DFT results

- Cu2FeSnSe4 (space group I-42m), (001) surface plane: r2SCAN meta-GGA (remark: may be polar) γ_surf 0.83 J/m^2
- Bi8Te3 (space group R-3m): Boltzmann equation in the hybrid HSE06+D3 wave-like tunneling fraction of κL at 300 K from the Boltzmann transport equation with HSE06 6.59 %, mean ratio of phonon linewidth to phonon frequency at 300 K from the Boltzmann equation with HSE06 force constants 1.39 %
- BaSi2-type SrGe2: r2SCAN meta-GGA r2SCAN-BTE κl ∥ a at 300 K 0.99 W m⁻¹ K⁻¹, b-axis lattice thermal conductivity at 300 K from the Boltzmann transport equation with r2SCAN 1.24 W m⁻¹ K⁻¹, c-axis κ_lat at 300 K from first-principles Boltzmann transport (r²SCAN) 1.13 W m⁻¹ K⁻¹, Λ50 at 300 K (phonon BTE, r2SCAN) 22.7 nm, r2SCAN-BTE orientationally averaged lattice thermal conductivity at 300 K in the isotopically pure limit 1.13 W m⁻¹ K⁻¹, proportion of heat-carrying phonon scattering due to four-phonon interactions in an r2SCAN BTE calculation at 300 K 8.5 %
- Heusler Co2FeGe, (331) surface plane: r2SCAN meta-GGA work function Φ 4.27 eV
- Sc2O3 (space group R-3c): PBE0, of the electrons alone, at long wavelengths double refraction 0.061, index of refraction 2.001; vs experimental value: Sc2O3 (Ia-3): refractive index 1.9943 (single crystal, at 589.3 nm, small-prism refractometry)
- YBiO4 (space group P21/c): r2SCAN meta-GGA ρ 7.66 g/cm^3, energy above the convex hull of competing phases -11 meV atom⁻¹, cohesive energy Ec 5.17 eV per atom
- Bi-I: r²SCAN+rVV10 bulk modulus K 35 GPa; vs experimental value: bulk modulus 33 GPa (298 K)
- Ca6N3IBr2 (space group P-3m1): r2SCAN meta-GGA mean atomic volume 21.1 Å3/atom